Computed values

## Li6Ni9(PO4)8 (P-1, #2)
r2SCAN+U results
modulus of elasticity in shear: 67 GPa
modulus of elasticity: 169 GPa

## MgGeP2 (I-42d, #122), Sb_Ge
r2SCAN, against HSE06's band edges results
donor energy level below the bottom of the conduction band: 0.44 eV
acceptor energy level EA measured from the top of the valence band: 2.02 eV
deepest defect level measured from the nearest band edge: 0.44 eV
defect PL peak position: 1.28 eV
classical energy barrier to non-radiative capture at the defect: 1.05 eV

## HoTaN2 (Pnma, #62), V_N[0], N-rich regime
r2SCAN results
defect formation enthalpy ΔHf: 3.49 eV

## CaAsP2 (P-1, #2)
HSE06 results
theoretical energy band gap: 0.39 eV

## LaCo4B (P6/mmm, #191)
PBEsol results
maximum atomic magnetic moment μ_max: 1.59 Bohr magnetons
μ0M: 0.51 T
unsigned degree of spin polarisation at EF: 65 %
energy of the lowest non-ferromagnetic order relative to the ferromagnetic state: 21 meV per magnetic atom
experimental value: saturation moment per atom 0.533 μB (CeCo4B type)

## K6CdBr8 (Fm-3m, #225)
PBE0 results
PBE0 band gap: 5.38 eV

## Hf2SiAs2Te (P-4m2)
r2SCAN results
density: 9.21 g/cc
E_hull (compound itself excluded from the hull): 273 meV atom⁻¹
crystal binding energy relative to isolated atoms: 4.83 eV atom⁻¹
density of states at the Fermi level: 0.34 per eV per atom

## LiTi3O6 (Cm, #8), (201)-oriented surface
RPBE results
adsorption energy of OH calculated with the RPBE functional: -1.34 eV
adsorption energy of OOH calculated with the RPBE functional: 2.03 eV
RPBE adsorption energy difference (OH minus OOH): -3.37 eV

## CaGa2O4 (P21, #4)
r2SCAN results
cell volume per atom: 13.5 Å3/atom
experimental value: CaGa2O4 (P21/c): volume 13.29 Å³/atom (diffraction)

## KLuGe2O6 (C2/c, #15)
r2SCAN+rVV10 results
density: 5.48 g/cc
E_hull (compound itself excluded from the hull): 5 meV atom⁻¹
crystal binding energy relative to isolated atoms: 5.56 eV atom⁻¹

## HoAgSe2 (P212121)
HSE06 results
remark: 4f levels left out
theoretical direct band gap: 1.95 eV
theoretical E_gap with SO coupling: 1.93 eV

## Hg2GeTe4 (I-4, #82)
HSE06 results
theoretical energy band gap: 0.79 eV
experimental value: band gap 0.4 eV (polycrystal, Goldsmid-Sharp estimate from the measured Seebeck maximum)

## RaCo2V2O8 (I41/acd, #142)
r2SCAN+U results
ΔEf: -2.30 eV atom⁻¹

## DyCu4Al8 (I4/mmm, #139), H_i
r2SCAN results
remark: 4f moments left out
single-atom hydrogen binding energy in the host: -0.71 eV
volume occupied by a single inserted H atom: 2.3 Å3
difference in total cell magnetic moment (with minus without one interstitial H atom): 0.00 Bohr magnetons

## K2NiF4-type Ca2SiO4 (I4/mmm, #139), Al_i
the study of a defect (r2SCAN, against HSE06's band edges) results
defect formation enthalpy at mid-gap EF under the growth conditions most favourable to the defect: 4.99 eV
interstitial formation energy at mid-gap (elemental reference): 4.21 eV

## Sc3RhO6 (#148), sodium-on-scandium substitution
the study of a defect (r2SCAN, against HSE06's band edges) results
defect formation enthalpy at mid-gap EF under the growth conditions most favourable to the defect: 0.47 eV
formation energy of the defect on its preferred site (Fermi level at midgap, most favourable chemical potentials): 0.47 eV